According to r²SCAN, CrCo2Te4 [C2/m, No. 12] (using the CrRh2Te4 cell parameters) has a net magnetic moment of 0.62 μB per atom.
At the HSE level, KNp2Te6 [Immm] (+1% biaxial strain in the (001) plane) (remark: doubtful: the k-points may have missed a band edge, or a crossing of bands) shows a net magnetic moment of 0.78 μB per atom.
At the GGA-PBEsol level, Cd4CuO5 [I4/m, No. 87] shows a net magnetic moment of 0.11 μB per atom.
At the HSE level, FePd3Ag [Cmcm, No. 63] shows a net magnetic moment of 0.78 μB per atom.
According to r²SCAN, Co5Cu2Ag7 [P4/mmm, No. 123] has a net magnetic moment of 0.69 μB per atom.
At the HSE level, UPd2Si2 [I4/mmm, No. 139] (biaxially strained by +2.4% in the (001) plane) shows a net magnetic moment of 0.00 μB per atom.
At the HSE level, CrMn2Al5 [I4/mmm, No. 139] shows a net magnetic moment of 1.26 μB per atom.
At the r²SCAN level, Np2Rh2Sn [P4/mbm, No. 127] shows a net magnetic moment of 1.44 μB per atom.
According to GGA-PBEsol, Sc2TiVO6 [R3] (remark: not the ground state) has a net magnetic moment of 0.30 μB per atom.
According to vdW-DF, TiCo [Pm-3m, No. 221] (ε_[111] = -1.2%, uniaxial) (remark: doubtful) has a net magnetic moment of 0.38 μB per atom.
At the GGA-PBEsol level, Na2BaMnP2O8 [P-3m1] shows a net magnetic moment of 0.36 μB per atom.
According to AM05+U, BaLaFeSnO6 [Pc, No. 7] (magnetic ordering: ferromagnetic) has a net magnetic moment of 0.50 μB per atom.
According to MS-PBEl, Co4AuSn5 [P4/mmm, No. 123] has a net magnetic moment of 0.39 μB per atom.
According to rev-vdW-DF2+SOC, Cu2CrBr6 [R3, No. 146] has a net magnetic moment of 0.24 μB per atom.
According to HSE, MoPd3 [Pm-3m, No. 221] has a net magnetic moment of 0.00 μB per atom.
At the PBEsol+U level, TiFeO3 [Pm-3m, No. 221] shows a net magnetic moment of 0.83 μB per atom.
At the LDA (VWN) level, Mn2CoIn [F-43m] (+3.6% biaxial strain in the (001) plane) (remark: doubtful) shows a net magnetic moment of 0.41 μB per atom. When unstrained Mn2CoIn (F-43m) is measured, the saturation moment per atom is 0.475 μB (polycrystal, 5 K, SQUID).
According to CAM-B3LYP, Tl2LiCrH6 [P-3m1] has a net magnetic moment of 0.30 μB per atom.
At the HSE level, Tl2MnSiSe4 [I-42m, No. 121] shows a net magnetic moment of 0.00 μB per atom.
At the HISS level, MnCo3 [P63/mmc, No. 194] (using the WCo3 cell parameters) (remark: doubtful: a control may not isolate what it is meant to, or may not be quite as described) shows a net magnetic moment of 2.55 μB per atom. In experiments on unstrained Co0.75Mn0.25 (alloy, Fm-3m), the saturation moment per atom is 0.5 μB (magnetisation).
At the DFT-LDA level, TaCr3S8 [R-3m, No. 166] (magnetic configuration: parallel) shows a net magnetic moment of 0.55 μB per atom.
According to LDA (VWN), FePd3 [Pmmn] (spins up-up-down-down) has a net magnetic moment of 0.00 μB per atom. Measurements on FePd3 (Cu3Au type, Pm-3m) find a saturation moment per atom of 1 μB (approximate value).
At the BEEF-vdW level, Mo3MnSn2C2 [P3m1] (on the lattice of Mo3MnGa2C2) shows a net magnetic moment of 0.13 μB per atom.
At the WC level, TaMn2Ga [P4/mmm, No. 123] shows a net magnetic moment of 0.53 μB per atom.
According to mBEEF, Ti2FeCo [P4/mmm] (remark: doubtful) has a net magnetic moment of 0.25 μB per atom.
At the r2SCAN+rVV10 level, C6H18Cr2N12 [R-3, No. 148] (ε_[1-100] = -1.6%, uniaxial) shows a net magnetic moment of 0.16 μB per atom.
At the r²SCAN level, FeSi [P21/c, No. 14] (ε = +1.6% along [100], all other strain components zero) shows a net magnetic moment of 0.48 μB per atom. In experiments on unstrained FeSi (phase not stated), the saturation moment per atom is 0.1 μB (5 K, disordered alloy, per Fe atom, magnetisation measurements).
According to r²SCAN, L12 TiCo3 [Pm-3m, No. 221] (ε_[111] = -1.5%, uniaxial) (remark: doubtful) has a net magnetic moment of 0.70 μB per atom.
According to HSE, Fe3Ge2 [R-3m, No. 166] (magnetic configuration: parallel) has a net magnetic moment of 1.52 μB per atom. In experiments on Fe1.5Ge (alloy, Ni2In type, P63/mmc), the saturation moment per atom is 0.84 μB.
At the r2SCAN+rVV10 level, C6H6Cl6FeO9Ru2 [P-1] (at 1.5 GPa) shows a net magnetic moment of 0.13 μB per atom.
According to HISS, Fe7Ni2 [P-3m1, No. 164] (remark: doubtful: the cells may be in different spin or electronic states, so their differences needn't come from the stated change) has a net magnetic moment of 2.53 μB per atom.
At the GGA-PBEsol level, U2NiZnSn2 [P-6m2] (+2% biaxial strain in the (0001) plane) shows a net magnetic moment of 0.87 μB per atom.